tetragonal Al$_5$Co$_2$Ni$_2$Pt in P4mm | HSEsol | density of states within about 0.4 eV of the Fermi level: 0.281 states/eV per atom
tetragonal iron digermanide in I4/mcm | HSE12s | density of states within about 0.4 eV of the Fermi level: 0.255 states/eV per atom | spin polarisation near the Fermi level: 19.79 % | largest spin moment on one atom: 2.894 μB; vs lab value: ordered moment 1.2 μB (tetragonal Al2Cu type, for Fe)
orthorhombic GaIn$_5$Y$_6$ in Cmmm | DFT (LDA) | density of states within about 0.4 eV of the Fermi level: 0.617 states/eV per atom
La2Pt3InGe4 in P-4m2, neutral Ge vacancy (site 1 of 3), 30-atom cell | SG4 | density of states within about 0.4 eV of the Fermi level: 0.391 states/eV per atom
D022 niobium trialuminide in I4/mmm, tantalum on the aluminum site (site 2 of 2), site fraction 1/27 | GAM | density of states within about 0.4 eV of the Fermi level: 0.305 states/eV per atom
InAlAs2 in Amm2, S substituting for As (next to 1 As), 1 in 18 | N12 | density of states within about 0.4 eV of the Fermi level: 0.346 states/eV per atom
tetragonal monostrontium ruthenate in I4/mcm, aluminum on the ruthenium site, Al doping level: 25% | rMS-RPBEl | density of states within about 0.4 eV of the Fermi level: 0.259 states/eV per atom | spin polarisation near the Fermi level: -17.01 % | net spin moment of the cell: 6.955 μB | largest spin moment on one atom: 1.632 μB
tetragonal CdHg$_2$MgTe$_4$ in P4mm | hybrid DFT (HSE06) | density of states within about 0.4 eV of the Fermi level: 0.374 states/eV per atom
orthorhombic AgBaInMg$_2$ in Fmm2 | DFT (r2SCAN) | density of states within about 0.4 eV of the Fermi level: 0.684 states/eV per atom
CuNiS$_4$, phosphorus on the sulfur site (site 2 of 2) in a sheet, site fraction 1/24 | AM05 | density of states within about 0.4 eV of the Fermi level: 0.380 states/eV per atom
cubic Fe$_3$Ge in Pm-3m | hybrid DFT (HSE06) | density of states within about 0.4 eV of the Fermi level: 0.267 states/eV per atom | spin polarisation near the Fermi level: -3.52 % | largest spin moment on one atom: 2.867 μB; vs lab value: ordered moment 2.2 μB (for Fe, magnetization and Mossbauer spectroscopy)
RuSe2 in C2/m | DFT (LDA) | density of states within about 0.4 eV of the Fermi level: 0.417 states/eV per atom
rhombohedral Al$_3$Cu$_4$ in R-3 | PBEsol+D3(BJ) | density of states within about 0.4 eV of the Fermi level: 0.190 states/eV per atom
tetragonal Ga$_3$NiRh$_2$ in P4/mmm | MS1 | density of states within about 0.4 eV of the Fermi level: 0.430 states/eV per atom
orthorhombic Au$_4$Ca$_2$Ga$_3$Sn in C222 | DFT-PBEsol | density of states within about 0.4 eV of the Fermi level: 0.403 states/eV per atom
trigonal HfNbTa in P3m1 | r2SCAN+D3(BJ)-ATM+SOC | density of states within about 0.4 eV of the Fermi level: 1.217 states/eV per atom